When BaCu2S2 [I4/mmm] is calculated with hybrid DFT (HSE06), the computed Eg (direct) is 1.42 eV. In experiments on BaCu2S2 (α, Pnma), the band gap is 2.3 eV. We ran DFT (r2SCAN) on Hg1 O2 Rb2 [I4/mmm, no. 139] and found that its magnetic moment per atom is 0.00 Bohr magnetons per atom. We ran r²SCAN+rVV10 on hexagonal disilver oxide [P-3m1, no. 164] (remark: the magnetic order is undecided) and found that its magnetic moment per atom is 0.12 Bohr magnetons per atom. We ran hybrid DFT (HSE06) on antifluorite dimagnesium silicide and found that its V/N is 21.2 Å3/atom. Experiment gives Mg2Si (Fm-3m) a volume of 21.22 Å³/atom (diffraction). When Au1 K1 Mn2 P2 [I4mm, no. 107] is calculated with r²SCAN+rVV10, averaged at 300 K, the mean hole effective mass mh* is 0.44 m_0. When strontium metaniobate [Pbcn, no. 60] is calculated with r²SCAN+rVV10, the D_calc is 5.14 g/cm^3, the ΔE vs. competing phases is 15 meV/atom and the energy of cohesion is 6.78 eV atom⁻¹. Experiment gives SrNb2O6 (monoclinic, P21/c) a density of 5.11 g/cm³ (298 K). When C1 N1 Nb1 Ti1 [P4/mmm, no. 123] is calculated with isotropic Eliashberg theory in PBEsol, the isotropic Migdal–Eliashberg critical temperature is 10.7 K. When Br1 F1 Sn1 [P4/nmm, no. 129] is calculated with r²SCAN with independent particles and HSE06's gap, at long wavelengths, the static birefringence Δn (IPA) is 0.292 and the long-wavelength refractive index (IPA) is 2.29. We ran hybrid DFT (HSE06) on Sr4SnS5 [I4/m] and found that its computed Eg (direct) is 2.27 eV. When Mg1 Pb2 Y2 Zn1 [Immm, no. 71] (NM calculation) is calculated with DFT (r2SCAN), the D_calc is 7.47 g/cm^3 and the total density of states (TDOS) at EF is 0.286 per eV per atom. We ran DFT (r2SCAN) on CaZrMoH6 [F-43m] (no spin) and found that its D_calc is 4.57 g/cm^3 and its energy of cohesion is 3.45 eV atom⁻¹. We ran r²SCAN+rVV10, from the optical spectrum on Ac1 Bi1 Br1 [Cmcm, no. 63] and found that its Drude plasma frequency is 3.37 eV. When CrB-type YGe [Cmcm] is calculated with DFT (r2SCAN), the D_calc is 5.90 g/cm^3, the ΔE vs. competing phases is -37 meV/atom, the energy of cohesion is 4.98 eV atom⁻¹ and the total density of states (TDOS) at EF is 0.44 per eV per atom. When I2 Te4 Zn5 [P-4m2, no. 115] is calculated with optB86b-vdW, the ΔEf is -0.45 eV atom⁻¹. We ran r²SCAN+rVV10 on Cl1 I3 [Pmmn, no. 59] and found that its V/N is 37.3 Å3/atom. When C1 O2 Ti2 [R-3m, no. 166] is calculated with vdW-DF3-opt2, the V/N is 11.1 Å3/atom.